ordered W0.875Mo0.125 [#115] by PBEsol => atomic volume 15.9 A^3/atom
Cs2AgTiF6 [#225] by PBE => atomic volume 18.6 A^3/atom
Ta2O5 [Cmmm] by SevenNet-0 (machine-learned potential) => atomic volume 14.1 A^3/atom [experiment: Ta2O5 (Pmmm): volume 12.73 Å³/atom (diffraction)]
Hf4C3N [#221] by PBE => atomic volume 12.4 A^3/atom
ordered InSe0.75S0.25 [#12] by MACE-MPA-0+D3(BJ) (machine-learned potential) => atomic volume 29.6 A^3/atom
Pd2Si [P-62m] by PET-OMat-S (machine-learned potential) => atomic volume 14.4 A^3/atom [experiment: volume 13.94 Å³/atom (diffraction)]
FeCoNi [#12] by MEAM (force field) => atomic volume 11.3 A^3/atom
ordered Ga0.5Al0.5Sb0.5As0.5 [#6] by PBE+D3(BJ) => atomic volume 26.0 A^3/atom